Benchmark for C12H16N2NiO8 (P-1)

Volume
- calculated, r²SCAN+rVV10: 8.38 Å³/atom
- expt.: 8.76 Å³/atom (123 K, diffraction)